Computed values

r²SCAN gives trigonal zinc mercury sulfide (ZnHgS2) in P3m1, trigonal (remark: without LO-TO splitting) a maximum zone-center phonon frequency (no LO-TO splitting) of 335 cm-1.
N12 predicts that Mg2HgZnTe4 in Pmm2 (on the lattice of Cd2HgZnTe4) (remark: without LO-TO splitting) has a maximum zone-center phonon frequency (no LO-TO splitting) of 247 cm-1.
PET-OMat-S (machine-learned potential) predicts that cubic barium iridium zinc oxide (Ba2IrZnO6) in Fm-3m, cubic (remark: not the ground state; without LO-TO splitting) has a maximum zone-center phonon frequency (no LO-TO splitting) of 702 cm-1.
PBEsol gives orthorhombic Pt5Ag intermetallic in Cmmm, orthorhombic (remark: without LO-TO splitting) a maximum zone-center phonon frequency (no LO-TO splitting) of 202 cm-1.
PBEsol predicts that orthorhombic PbSi3CGe3 in Pmm2, orthorhombic (+3.6% (100) biaxial strain) (remark: without LO-TO splitting) has a maximum zone-center phonon frequency (no LO-TO splitting) of 685 cm-1.
MACE-MPA-0 (machine-learned potential) gives orthorhombic YAuNi intermetallic in Imma, orthorhombic (remark: without LO-TO splitting) a maximum zone-center phonon frequency (no LO-TO splitting) of 196 cm-1.
LDA gives AlSnTe3 in P-31m (-2% biaxial strain in the (0001) plane) (remark: without LO-TO splitting) a maximum zone-center phonon frequency (no LO-TO splitting) of 296 cm-1.
SG4 predicts that Ti2Rh in I4/mmm (remark: without LO-TO splitting) has a maximum zone-center phonon frequency (no LO-TO splitting) of 349 cm-1.
r2SCAN+D3(BJ) gives Sn2PdTeS4Se in P1 (remark: without LO-TO splitting) a maximum zone-center phonon frequency (no LO-TO splitting) of 314 cm-1.
r²SCAN gives cubic zirconium disulfide in Fd-3m, cubic (remark: without LO-TO splitting) a maximum zone-center phonon frequency (no LO-TO splitting) of 331 cm-1. As measured, ZrS2 (1T trigonal (phase I), P-3m1) has a highest zone-centre phonon of 332.7 cm⁻¹ (powder, Raman scattering).
PET-MAD-S 1.6 (machine-learned potential) predicts that monoclinic AlGaB2As4 in Cm, monoclinic (remark: without LO-TO splitting) has a maximum zone-center phonon frequency (no LO-TO splitting) of 622 cm-1.
PBEsol predicts that trigonal MgCaS2O8 in P-3m1, trigonal (remark: without LO-TO splitting) has a maximum zone-center phonon frequency (no LO-TO splitting) of 1167 cm-1.
EAM (force field) gives orthorhombic PtAg5 intermetallic in Cmmm, orthorhombic (remark: without LO-TO splitting) a maximum zone-center phonon frequency (no LO-TO splitting) of 188 cm-1.
PBEsol gives ScAlN2 in Pmmm (remark: without LO-TO splitting) a maximum zone-center phonon frequency (no LO-TO splitting) of 746 cm-1.
PBEsol gives orthorhombic titanium platinum tin silicide (Ti4Pt4Sn3Si) in Pmm2, orthorhombic (remark: without LO-TO splitting) a maximum zone-center phonon frequency (no LO-TO splitting) of 319 cm-1.
PBEsol predicts that hexagonal gallium phosphide (remark: without LO-TO splitting) has a maximum zone-center phonon frequency (no LO-TO splitting) of 368 cm-1. Measurements on GaP (F-43m) find a highest zone-centre phonon of 366 cm⁻¹ (300 K, infrared reflectivity).